Computed values

When As on the O site (As_O) in cubic perovskite BaZrO3 (dopant: As, 4.17%) is calculated with PBE, the average of the 2 shortest interatomic distances from the doping site is 2.515 Å and the volume change per atom is 4.157 %.

We ran PBEsol on antiperovskite Y3TlC [Pm-3m] and found that its cell length a is 4.862 Å.

When Mo2 Si6 W1(001) surface [C222, orthorhombic] (19.7 Å thick) is calculated with PET-OMAD-S+D3(BJ) (machine-learned potential), the surface formation energy is 2.73 J m-2.

We ran HSE06 on a two-dimensional structure of Bi2 Ge1 Te4 [R3m, rhombohedral] (1L nanosheet) and found that its theoretical E_gap is 0.55 eV. In experiments on bulk Bi2 Ge1 Te4 (alloy, R-3m), the band gap is 0.18 eV (10 K, photon-energy-dependent ARPES).

We ran PBEsol on a thin (0001)-oriented layer of Co (~8 Å thick, outermost Co replaced by Cu) and found that its electron work function is 5.06 eV.

When Pd on the Ni site (Pd_Ni) (site 4 of 4) in Ni7 Pt1 [C2/m, monoclinic] (dopant: Pd, 7.14%) is calculated with r2SCAN, the average DOS within approximately ±0.4 eV of the Fermi level is 1.109 states/eV per atom, the near-EF spin polarization is -71.92 %, the total spin moment ms of the cell is 10.95 Bohr magnetons and the maximum local spin moment is 0.888 Bohr magnetons.

We ran PET-OMAD-S (machine-learned potential) on Ru2 Si1(001) surface [Pnma, orthorhombic] (3.7 Å thick) and found that its surface formation energy is 2.70 J m-2.

When a neutral As vacancy in CuPt-ordered Ga2PAs [R3m] (28-atom cell, from the pure elements) is calculated with PBEsol, the energy of formation is 3.05 eV.

We ran PBE on a two-dimensional structure of F2 O2 W1 [Pmc2_1, orthorhombic] (1L nanosheet) and found that its ionization potential is 8.82 eV.

When Li on the Pd site (Li_Pd) in MgCu2-type BaPd2 (site fraction 1/16) is calculated with r2SCAN (remark: doubtful), the average DOS within approximately ±0.4 eV of the Fermi level is 0.296 states/eV per atom.

When Ge2 Ni1 Pd2 Ru1(001) surface [P-4m2, tetragonal] (12.8 Å thick) is calculated with PBEsol, the average DOS within approximately ±0.2 eV of the Fermi level is 0.892 states/eV per atom.

When a two-dimensional structure of B1 N1 [P-6m2, hexagonal] (3L) is calculated with LDA, the ionization potential is 6.03 eV.